Calculated properties

GGA-PBE run on In [Fm-3m] finished: electronic density of states near the Fermi level (within about 0.4 eV) = 0.420 states/eV per atom
GGA-PBEsol run on SnSiGe₂ [No. 115] finished: electronic density of states near the Fermi level (within about 0.4 eV) = 0.059 states/eV per atom, enthalpy of mixing ΔH_mix from the F4̄3m end members SiGe and SnGe = 43.19 meV per atom
LDA run on orthorhombic ZnGeN2 [Pna21], (100) surface, 8.2 Å film finished: computed Eg^dir = 1.251 eV [experimental value: bulk ZnGeN2 (Pna21): band gap = 3.2 eV (powder, diffuse reflectance at room temperature)]
PBE+D3 run on AgAlS₂ (silver aluminum sulfide) [No. 156], (112̄0) surface plane, 15.7 Å thick film finished: IP = 5.75 eV